{"formula": "rock-salt yttrium antimonide", "xc": "GGA-PBEsol", "ν (Hill average)": 0.258, "aggregate compressional wave velocity VP [km/s]": 4.353, "speed of sound (shear waves, polycrystal) [km/s]": 2.485, "Debye temperature from elastic constants [K]": 268.7, "Fermi velocity averaged over the Fermi surface [10⁵ m/s]": 7.428}
{"formula": "cubic lead sulfide", "sg": "Fm-3m, no. 225", "case": "in the PbSe lattice", "measured": "unstrained PbS (Fm-3m): Poisson's ratio 0.28 (300 K, ultrasonic pulse-echo), longitudinal speed of sound 3450 m/s, or 3.45 km/s (300 K, ultrasonic pulse-echo), transverse speed of sound 2.05 km/s (from the shear modulus and density); unstrained PbS (rock salt, Fm-3m): Debye temperature 229 K (300 K)", "xc": "DFT-LDA", "ν (Hill average)": 0.208, "aggregate compressional wave velocity VP [km/s]": 3.366, "speed of sound (shear waves, polycrystal) [km/s]": 2.045, "Debye temperature from elastic constants [K]": 224.1}
{"formula": "cubic LaBa2SbO6", "sg": "Fm-3m, no. 225", "xc": "GGA-PBE", "ν (Hill average)": 0.305, "aggregate compressional wave velocity VP [km/s]": 5.490, "speed of sound (shear waves, polycrystal) [km/s]": 2.905, "Debye temperature from elastic constants [K]": 378.3}
{"formula": "cubic sodium thioarsenate", "sg": "I-43m, no. 217", "case": "in the Na3PS4 lattice", "xc": "DFT-LDA", "ν (Hill average)": 0.311, "aggregate compressional wave velocity VP [km/s]": 4.447, "speed of sound (shear waves, polycrystal) [km/s]": 2.330, "Debye temperature from elastic constants [K]": 287.2}
{"formula": "cubic perovskite potassium niobate", "xc": "r2SCAN+rVV10", "ν (Hill average)": 0.237, "aggregate compressional wave velocity VP [km/s]": 8.861, "speed of sound (shear waves, polycrystal) [km/s]": 5.202, "Debye temperature from elastic constants [K]": 736.3}
{"formula": "cubic AlSc3N4", "sg": "Pm-3m, no. 221", "xc": "GGA-PBE", "ν (Hill average)": 0.191, "aggregate compressional wave velocity VP [km/s]": 9.994, "speed of sound (shear waves, polycrystal) [km/s]": 6.177, "Debye temperature from elastic constants [K]": 915.6}
{"formula": "cubic SnAuLu", "sg": "F-43m, no. 216", "xc": "GGA-PBEsol", "ν (Hill average)": 0.290, "aggregate compressional wave velocity VP [km/s]": 3.711, "speed of sound (shear waves, polycrystal) [km/s]": 2.018, "Debye temperature from elastic constants [K]": 234.0}
{"formula": "zinc-blende cadmium telluride", "sg": "F-43m, no. 216", "measured": "Poisson's ratio 0.4, longitudinal speed of sound 3.35 km/s (zincblende), transverse speed of sound 1.7 km/s (zincblende, 300 K), Debye temperature 161 K (calorimetric, low-temperature heat capacity)", "xc": "LAK", "ν (Hill average)": 0.317, "aggregate compressional wave velocity VP [km/s]": 3.239, "speed of sound (shear waves, polycrystal) [km/s]": 1.676, "Debye temperature from elastic constants [K]": 167.0}
{"formula": "tetragonal FeCdO2", "sg": "P4/mmm, no. 123", "xc": "DFT-LDA", "ν (Hill average)": 0.342, "aggregate compressional wave velocity VP [km/s]": 5.604, "speed of sound (shear waves, polycrystal) [km/s]": 2.746, "Debye temperature from elastic constants [K]": 412.7}
{"formula": "zinc-blende gallium phosphide", "sg": "F-43m, no. 216", "measured": "Poisson's ratio 0.31 (single crystal), Knoop hardness 9.45 GPa (25 g load, varies by ±1550 MPa with indenter orientation), longitudinal speed of sound 6.3 km/s, transverse speed of sound 3.75 km/s, Debye temperature 456 K (zincblende)", "xc": "RPBE", "ν (Hill average)": 0.215, "empirical Vickers hardness estimate [GPa]": 7.507, "aggregate compressional wave velocity VP [km/s]": 5.918, "speed of sound (shear waves, polycrystal) [km/s]": 3.565, "Debye temperature from elastic constants [K]": 422.9}
{"formula": "B3 aluminum phosphide", "case": "in the GaP lattice", "measured": "unstrained AlP (F-43m): Debye temperature 687 K (300 K)", "xc": "GGA-PBE", "ν (Hill average)": 0.247, "aggregate compressional wave velocity VP [km/s]": 7.840, "speed of sound (shear waves, polycrystal) [km/s]": 4.541, "Debye temperature from elastic constants [K]": 541.3}
{"formula": "NaCl-type yttrium arsenide", "xc": "GGA-PBE", "ν (Hill average)": 0.226, "aggregate compressional wave velocity VP [km/s]": 5.136, "speed of sound (shear waves, polycrystal) [km/s]": 3.057, "Debye temperature from elastic constants [K]": 346.1}
{"formula": "cubic lithium phosphide", "sg": "Fm-3m, no. 225", "xc": "GGA-PBEsol", "ν (Hill average)": 0.171, "aggregate compressional wave velocity VP [km/s]": 7.696, "speed of sound (shear waves, polycrystal) [km/s]": 4.848, "Debye temperature from elastic constants [K]": 674.5}
{"formula": "cubic magnesium oxide", "sg": "F-43m, no. 216", "case": "in the ZnO lattice", "measured": "unstrained MgO (rock salt, Fm-3m): Poisson's ratio 0.183 (293 K, Hill average of single-crystal constants, resonance)", "xc": "DFT-LDA", "ν (Hill average)": 0.350}
{"formula": "cubic tungsten trioxide", "measured": "WO3 (phase not stated): Debye temperature 380 K (1 to 55 K, calorimetric, heat capacity)", "xc": "GGA-PBEsol", "ν (Hill average)": 0.275, "aggregate compressional wave velocity VP [km/s]": 7.769, "speed of sound (shear waves, polycrystal) [km/s]": 4.328, "Debye temperature from elastic constants [K]": 598.1}
{"formula": "cubic potassium iodide", "sg": "Fm-3m, no. 225", "measured": "Poisson's ratio 0.3, longitudinal speed of sound 2.536 km/s (rock salt, single crystal, 295 K, Hill average of single-crystal constants, ultrasonic pulse), transverse speed of sound 1.382 km/s (rock salt, single crystal, 295 K, Hill average of single-crystal constants, ultrasonic pulse), Debye temperature 125.4 K (rock salt, from elastic constants)", "xc": "GGA-PBEsol", "ν (Hill average)": 0.285, "aggregate compressional wave velocity VP [km/s]": 2.524, "speed of sound (shear waves, polycrystal) [km/s]": 1.384, "Debye temperature from elastic constants [K]": 131.2}
{"formula": "TiRuTe", "sg": "F-43m", "case": "on the lattice of TiFeTe", "xc": "GGA-PBEsol", "ν (Hill average)": 0.382, "aggregate compressional wave velocity VP [km/s]": 6.320, "speed of sound (shear waves, polycrystal) [km/s]": 2.763, "Debye temperature from elastic constants [K]": 366.1}
{"formula": "zinc-blende aluminum nitride", "measured": "AlN (P63mc): Poisson's ratio 0.234 (polycrystal, ultrasonic), Vickers hardness 12 GPa (ceramic, hot-pressed), longitudinal speed of sound 10.72 km/s (ceramic, hot pressed, 2 um grains, 1% voids); AlN (hexagonal, P63mc): Debye temperature 903 K (from elastic constants, from single-crystal elastic constants); AlN (wurtzite, P63mc): transverse speed of sound 6333 m/s", "xc": "GGA-PBE", "ν (Hill average)": 0.242, "empirical Vickers hardness estimate [GPa]": 18.23, "aggregate compressional wave velocity VP [km/s]": 10.54, "speed of sound (shear waves, polycrystal) [km/s]": 6.148, "Debye temperature from elastic constants [K]": 922.6}
{"formula": "c-boron nitride", "measured": "Poisson's ratio 0.12 (cubic, polycrystal, 298 K), Knoop hardness 5000 kgf/mm² (cubic, approximate), longitudinal speed of sound 16365 m/s, or 16.365 km/s (cubic, polycrystal, sintered single-phase compact), transverse speed of sound 11200 m/s (zinc blende, orientational average, inelastic X-ray scattering), Debye temperature 1700 K (zincblende)", "xc": "PBE+D3", "ν (Hill average)": 0.117, "empirical Vickers hardness estimate [GPa]": 58.84, "aggregate compressional wave velocity VP [km/s]": 16.06, "speed of sound (shear waves, polycrystal) [km/s]": 10.57, "Debye temperature from elastic constants [K]": 1906}
{"formula": "cubic Sn5Ge3", "sg": "P-43m, no. 215", "xc": "GGA-PBEsol", "ν (Hill average)": 0.265, "empirical Vickers hardness estimate [GPa]": 4.124, "aggregate compressional wave velocity VP [km/s]": 3.910, "speed of sound (shear waves, polycrystal) [km/s]": 2.212, "Debye temperature from elastic constants [K]": 235.2}
{"formula": "cubic NaMoCs2F6", "sg": "Fm-3m, no. 225", "xc": "r²SCAN", "ν (Hill average)": 0.279, "aggregate compressional wave velocity VP [km/s]": 3.842, "speed of sound (shear waves, polycrystal) [km/s]": 2.128, "Debye temperature from elastic constants [K]": 273.3}
{"formula": "BaTiO3", "sg": "Pm-3m", "case": "on the lattice of PbTiO3", "measured": "unstrained BaTiO3 (P4mm): Poisson's ratio 0.325 (298 K), longitudinal speed of sound 5.47 km/s (thickness mode of piezoelectric plate), transverse speed of sound 2.9 km/s", "xc": "DFT-LDA", "ν (Hill average)": 0.250, "aggregate compressional wave velocity VP [km/s]": 8.057, "speed of sound (shear waves, polycrystal) [km/s]": 4.651, "Debye temperature from elastic constants [K]": 676.2}
{"formula": "cubic thallium calcium chloride", "sg": "Pm-3m, no. 221", "xc": "DFT-LDA", "ν (Hill average)": 0.327, "aggregate compressional wave velocity VP [km/s]": 3.568, "speed of sound (shear waves, polycrystal) [km/s]": 1.808, "Debye temperature from elastic constants [K]": 199.2}
{"formula": "B1 strontium sulfide", "xc": "GGA-PBEsol", "ν (Hill average)": 0.233, "aggregate compressional wave velocity VP [km/s]": 5.160, "speed of sound (shear waves, polycrystal) [km/s]": 3.046, "Debye temperature from elastic constants [K]": 336.7}